First-principles data

We ran optB88-vdW on ordered CoGa0.5Al0.5 [P4/mmm] (under biaxial strain of -0.8% in the (100) plane) and found that its V/N is 12 Å³/atom.
When Ta2SrBa3O9 [P-3m1] (under biaxial strain of -2% in the (11-20) plane) is calculated with HSE06@PBE, the computed electronic band gap is 5.1 eV.
We ran WC on W2V2CN3 [Pmm2] and found that its average DOS within approximately ±0.2 eV of the Fermi level is 0.291 states/eV per atom.
We ran DFT (LDA) on wurtzite GaP [P63mc] (remark: doubtful: it includes the strain energy of another functional's geometry) and found that its formation enthalpy is -0.4 eV atom⁻¹. Experiment gives GaP (cubic, F-43m) a formation enthalpy of -102.5 kJ/mol (298 K).
We ran DFT (LDA) on ZrSnGe2Se8 [Pmm2] (remark: doubtful: it includes the strain energy of another functional's geometry) and found that its formation enthalpy is -0.4 eV atom⁻¹.
We ran DFT-r2SCAN on Au3TlS2 [C2/m] and found that its average nearest-neighbor distance at the 9-coordinate Tl site is 3.418 Å.
We ran PBEsol+D3 on ordered In0.5Ga0.5P0.5Sb0.5 [Pmm2] and found that its V/N is 27 Å³/atom.
We ran PBE+D3(BJ) on SiSe2 [Ibam] (ε_[001] = -1.2%, uniaxial) (remark: doubtful) and found that its lattice parameter a is 5.801 Å and its lattice parameter b is 9.533 Å. As measured, SiSe2 (Ibam) has a = 5.998 Å (structure determination, on the paper's own axes).
We ran r²SCAN+D3(BJ) on In2Ga3AlP6 [Cm] (at 6 GPa) and found that its computed electronic band gap is 0.0 eV.
We ran PET-OMat-S (machine-learned potential) on CO2 [P6422] and found that its V/N is 8 Å³/atom. In the lab, CO2 (Pa-3) shows a volume of 14.82 Å³/atom (150 K, diffraction).
When Si2CGe [P3m1] (under biaxial strain of -2% in the (10-10) plane) is calculated with DFT-PBE, the V/N is 15 Å³/atom.
We ran HSE03 on ScInN2 [R-3m] (+1.6% biaxial strain in the (0001) plane, other dimensions held) and found that its computed electronic band gap is 2.9 eV.
When ordered Hg0.25Zn0.75S0.5Se0.5 [Cm] (ε_[100] = -1.5%, uniaxial) is calculated with HSE06@PBE, the computed electronic band gap is 1.5 eV.
When MgHgF3 [Pm-3m] is calculated with WC, the average DOS within approximately ±0.2 eV of the Fermi level is 0.402 states/eV per atom.
We ran PET-MAD-S 1.6 (machine-learned potential) on Sn2InCu3Ag2 [Pm] (+1.5% [001]/[010] shear strain) and found that its energy difference ΔE with respect to the unstrained lattice is 0.280 meV per atom and its tangential stress is 0.339 GPa.
When PbZrSr2O6 [Amm2] (lattice parameters set to Sr2ZrTiO6 values) is calculated with DFT-PBE, the average distance from each atom to its closest neighbor is 2.147 Å and the average nearest-neighbor distance at the 4-coordinate Pb site is 2.045 Å.
We ran DFT-PBE on Cd2MgGeO4 [Amm2] (lattice parameters set to MgCd2SnO4 values) and found that its average distance from each atom to its closest neighbor is 2.069 Å and its average nearest-neighbor distance at the 4-coordinate Ge site is 2.034 Å.
We ran DFT-r2SCAN on ordered In0.5Ga0.5As [P3m1] and found that its computed electronic band gap is 0.2 eV. Measurements on In0.5Ga0.5As (alloy, F-43m) find a band gap of 0.72 eV (polycrystal, 300 K, direct, n = 5e16 to 2.5e18 cm-3, photoconductivity).
When ordered Mg0.5Zn0.5SnO3 [Pm] (ε_[010] = +1%, uniaxial) is calculated with vdW-DF, the effective mass of electrons is 0.18 m0.
When a sheet of ZrPtS2Se2 (+4.5% uniaxial strain along a shortest lattice vector, other dimensions held) is calculated with DFT-r2SCAN, the effective mass of electrons is 0.42 m0.
When Au2CuGe3 [P-3m1] is calculated with SevenNet-l3i5 (machine-learned potential) (remark: without LO-TO splitting), the ω_max(Γ) is 202 1/cm.
We ran DFT-PBE on ordered Al0.25In0.75Sb [P-43m] and found that its density is 5.118 g/cm^3, its average distance from each atom to its closest neighbor is 2.778 Å, its lattice parameter a is 6.531 Å and its average nearest-neighbor distance at the 4-coordinate Sb site is 2.829 Å.
When ZnMg2O3 [P-3m1] (ε_[0001] = +1.6%, uniaxial) is calculated with AM05+U, the minimum optical phonon frequency ω_min at the Γ point (imaginary modes negative) is 137.6 1/cm, the average high-frequency dielectric constant is 3.590, the polarization-averaged long-wavelength refractive index is 1.895 and the ne − no is -0.009.
When GdZnTl [P63/mmc] (+1.6% biaxial strain in the (0001) plane, other dimensions held) is calculated with DFT-PBEsol, the magnetization M is 2.5 μ_B/atom.
When YNiBi [F-43m] (on the lattice of YPtBi) is calculated with BLYP, the Poisson's ratio (Voigt–Reuss–Hill average) is 0.242, the polycrystalline longitudinal sound velocity is 3.084 km s⁻¹, the transverse wave speed cT in a polycrystalline solid is 1.798 km s⁻¹ and the elastic Debye temperature θD is 198.4 K.
We ran revPBE+D3 on BAlP2 [P3m1] and found that its computed electronic band gap is 0.6 eV.
We ran DFT-PBEsol on Al5InN6 [Cm] and found that its effective mass of electrons is 0.28 m0.
We ran PBE+U on Zn3Ni3MgO8 [R-3m] and found that its highest spin moment of any atom is 1.660 μB.
We ran DFT-PBE on InTiZrN [P-6m2] (under biaxial strain of -2.25% in the (0001) plane) and found that its lattice parameter a is 3.122 Å, its unit cell dimension c is 14.83 Å, its density is 7.112 g/cm^3, its average distance from each atom to its closest neighbor is 2.377 Å, its shortest bond length from N to its first coordination sphere is 2.089 Å and its longest N bond length in the first coordination shell is 2.265 Å.
When AlRuCe2O6 [P4/mmm] is calculated with MACE-MPA-0 (machine-learned potential) (remark: without LO-TO splitting), the ω_max(Γ) is 800 1/cm.
When GaAl3Sb2As2 [Pm] (+2% uniaxial strain along [010]) is calculated with GW (G₀W₀@PBEsol), the computed lowest direct bandgap is 0.858 eV.
We ran rVV10 on L11 PtCu [R-3m] and found that its computed electronic band gap is 0.0 eV.